When a 2D slab of GeBiInTe₄ (ε = +2.4% along the shortest lattice translation, zero transverse strain) is calculated with PBE (remark: doubtful), the work function is 5.24 eV.

When trigonal HfZrS₄ (P-3m1) ((0001) in-plane biaxial strain of -0.8%) is calculated with MACE-MPA-0+D3(BJ) (machine-learned potential), the average volume per atom is 21.6 Å^3/atom.

We ran PBEsol on rhombohedral Cd₂AsCl (R3m) (+2.4% biaxial strain in (0001), no Poisson relaxation) and found that its average nearest-neighbor distance ⟨d_NN⟩ is 2.622 Å, its shortest bond length from As to its first coordination sphere is 2.532 Å and its first-shell As bond distance (max.) is 2.610 Å.

When hexagonal TiSiO₄ (P-6m2) is calculated with LDA (remark: doubtful), the CBM effective mass is 5.83 m₀.

When cubic AgMoO₃ (Pm-3m) is calculated with WC (remark: doubtful: it includes the strain energy of another functional's geometry), the formation energy from the elements is -1.37 eV atom⁻¹.

We ran PBEsol on Ba2RuSnO6 (P4/mmm) and found that its DOS near E_F (about ±0.2 eV) is 0.381 states/eV per atom, its spin polarization around the Fermi energy is -1.90 % and its largest local magnetic moment (spin contribution) is 1.135 μB.

We ran PBEsol on orthorhombic Ca₆As₂Cl₃Br₃ (Pmmm) ((001) in-plane biaxial strain of -4.5%) and found that its theoretical E_g (direct) is 1.282 eV.

We ran r2SCAN on orthorhombic Nb₂CuAl (Pmmm) and found that its first-shell Al bond distance (max.) is 2.831 Å.

We ran r2SCAN on Sc4AlGaN6 (C2/m) and found that its lowest Γ-point phonon frequency excluding acoustic modes (imaginary reported as negative) is 42.14 cm⁻¹, its mean electronic dielectric constant ε_∞ is 8.219 and its zero-frequency electronic refractive index (directional average) is 2.867.

When cubic Fe₃RhN (Pm-3m) is calculated with RPBE, the C44 is 32.77 GPa, the largest local magnetic moment (spin contribution) is 2.771 μB, the Hill-averaged Poisson ratio is 0.374, the speed of sound (longitudinal, polycrystalline) is 5.311 km/s, the transverse elastic wave velocity in the polycrystal is 2.379 km/s and the Debye temperature Θ_D from the average sound velocity is 351.3 K.

We ran PET-OMat-S (machine-learned potential) on monoclinic WTi₂VO₈ (C2/m) and found that its lowest Γ-point phonon frequency excluding acoustic modes (imaginary reported as negative) is -166.1 cm⁻¹.

When Mn6GaSn (P-6m2) (+1.6% uniaxial strain along [0001]) is calculated with PBEsol, the magnetic moment is 1.09 μB/atom.

We ran PBEsol on rhombohedral ScRuNi₂O₆ (R3) (remark: not the ground state) and found that its largest local magnetic moment (spin contribution) is 1.435 μB, its DOS near E_F (about ±0.2 eV) is 0.396 states/eV per atom and its spin polarization around the Fermi energy is -35.37 %.

We ran PBE on CdZnSSe (Pmm2) and found that its theoretical VBM–CBM gap is 0.88 eV. In the lab, Cd0.5Zn0.5S0.5Se0.5 (wurtzite, P63mc) shows a band gap of 2.43 eV (film, 300 K, optical transmission).

When a 2D slab of MoSnS₄ is calculated with PBEsol, the work function is 5.72 eV.

When monoclinic Se (C2/m) (external pressure of 6 GPa) is calculated with r2SCAN+D3(BJ) (remark: doubtful: the k-mesh, or the interpolation on it, may be too coarse), the DOS near E_F (about ±0.2 eV) is 0.082 states/eV per atom.

When NbSiC2 (P63mc) is calculated with SevenNet-0 (machine-learned potential) (remark: without LO-TO splitting), the ω_max(Γ) is 790 cm⁻¹.

We ran HSE06 on orthorhombic InAlPAs (Pmm2) (under uniaxial strain of +1% in the [100] direction) and found that its theoretical VBM–CBM gap is 1.84 eV.

When a 2D slab of TiSe₂ is calculated with vdW-DF-cx, the theoretical VBM–CBM gap is 0.00 eV.

When tetragonal Cd₂TeSe (P-4m2) ((110) in-plane biaxial strain of -2.4%) is calculated with r2SCAN, the direction-averaged hole mass m_h (harmonic mean) is 0.213 m₀, the E_strained − E_unstrained is 4.987 meV per atom and the mean in-plane stress σ_∥ (positive = tensile) is -1.060 GPa.

When orthorhombic InGaAlP₃ (C222₁) is calculated with r2SCAN+SOC (remark: doubtful: it includes the strain energy of another functional's geometry), the energy per atom referenced to the Imm2 atomic arrangement is 0.620 meV per atom.

We ran GFN1-xTB (tight binding) on monoclinic GeSi₂N₄ (Pm) (+3% [010]/[100] shear strain) and found that its CBM effective mass is 0.88 m₀.

We ran PBEsol on hexagonal TaNbP₂ (P-6) and found that its lowest Γ-point phonon frequency excluding acoustic modes (imaginary reported as negative) is 30.13 cm⁻¹.

We ran PBEsol on orthorhombic VNbO₄ (Cmmm) (under uniaxial strain of -2.4% in the [100] direction) and found that its magnetic moment is 0.31 μB/atom.

When trigonal MnZn₅O₆ (P3m1) (under uniaxial strain of +1.5% in the [11-20] direction) is calculated with rigid-ion Morse (force field), the E_strained − E_unstrained is 0.764 meV per atom and the stress along the uniaxial loading direction (positive for tension) is 1.341 GPa.

When zinc-blende GaAs (F-43m) (-2.4% biaxial strain in the (001) plane) is calculated with GW (G0W0@PBE), the theoretical VBM–CBM gap is 0.74 eV. In the lab, unstrained GaAs (zincblende, F-43m) shows a band gap of 1.42 eV (300 K, spectroscopic ellipsometry).

We ran LDA on cubic Mg₂Si (Fm-3m) and found that its formation energy from the elements is -0.17 eV atom⁻¹. When it is measured, the formation enthalpy is -67 kJ/mol.

When Ag3VO4 (C2/c) is calculated with PBEsol, the average volume per atom is 14.0 Å^3/atom. Experimentally, it has a volume of 14.55 Å³/atom (153 K, diffraction).

When trigonal CdZnTe₂ (P3m1) (external pressure of 1.5 GPa) is calculated with PET-OMat-S+D3(BJ) (machine-learned potential), the lowest Γ-point phonon frequency excluding acoustic modes (imaginary reported as negative) is 24.89 cm⁻¹.

When trigonal WMo₂ (P-3m1) ((0001) in-plane biaxial strain of -0.5%) is calculated with LDA, the average volume per atom is 15.1 Å^3/atom.

We ran PET-OMAD-S (machine-learned potential) on monoclinic YScGaN₃ (Cm) and found that its average volume per atom is 11.8 Å^3/atom.

When monoclinic Co₃Ni₂Si₁₀ (C2/m) is calculated with MACE-MPA-0 (machine-learned potential), the lowest Γ-point phonon frequency excluding acoustic modes (imaginary reported as negative) is 109.1 cm⁻¹.